Calculated properties

| Compound | Symmetry | Case | observed | Method | Remark | Result |
|---|---|---|---|---|---|---|
| tetragonal Al₂SbAs | P-4m2 | SL with (m, n) = (1, 1) | - | DFT (PBEsol) | - | electron effective mass 0.13 m_0 |
| tetragonal NiAgCu₂ | P4/mmm | - | - | EAM (force field) | - | V/N 13.3 A^3/atom |
| trigonal WMoSe₂S₂ | P3m1 | SL with (m, n) = (4, 4) | - | SevenNet-0+D3(BJ) (machine-learned potential) | - | V/N 18.7 A^3/atom |
| MgHgTe2 | P3m1 | - | - | SevenNet-0+D3(BJ) (machine-learned potential) | - | incompressibility 40 GPa |
| AgGaSeTe | P3m1 | - | - | DFT (PBE) | doubtful: it includes the strain energy of another functional's geometry | formation energy from the elements -0.13 eV atom⁻¹ |
| tetragonal In₂GaSb₃ | I-4m2 | - | - | MACE-MPA-0 (machine-learned potential) | - | V/N 33.9 A^3/atom |
| PbI₂ | - | atomically thin sheet, two monolayers stacked with a 180° twist, iodine above deeper-lying iodine | - | PBE+D3(BJ) | - | ionization potential 6.23 eV |
| rhombohedral HgZnSeS | R3m | SL with (m, n) = (1, 1) | - | DFT (PBE) | doubtful | isotropic shear modulus μ (Hill approximation) 18.52 GPa; Hill-averaged Young's modulus 49.55 GPa; C11 74.33 GPa; C12 35.21 GPa; C13 35.65 GPa; C33 100.7 GPa |
| orthorhombic ZrTiTa₂W₂ | Pmma | SL with (m, n) = (1, 1) | - | EAM (force field) | - | V/N 18.9 A^3/atom |
| tetragonal Li₆O₂BrCl | P4/mmm | SL with (m, n) = (1, 1) | - | DFT (LDA) | doubtful | electron effective mass 0.41 m_0 |
| Au3CuSb4 | P2/m | - | - | PET-OMAD-S (machine-learned potential) | - | Debye temperature (elastic) 165.2 K |
| PbCl₂ | - | atomically thin sheet, bilayer, 0° twist, Cl atop Cl | - | rev-vdW-DF2 | - | ionization potential 7.54 eV |
| monoclinic Si₆GeCSn₄ | Pc | SL with (m, n) = (2, 2) | - | WC | - | computed energy gap 0.00 eV |
| Ir | - | - | volume = 14.15 Å³/atom (diffraction) | PET-OMAD-S (machine-learned potential) | - | V/N 14.0 A^3/atom |
| HfSe2 | - | sheet, two layers, turned 180°, Se over Se | - | PBE+D3(BJ) | - | lattice constant a 3.632 Å; nearest-neighbor distance averaged over all atoms 2.691 Å; thickness t measured between outermost atomic centres 10.35 Å; center-to-center interlayer distance 6.975 Å |
| monoclinic TaMoS₄ | Cm | - | - | rVV10 | - | formation energy from the elements -1.06 eV atom⁻¹ |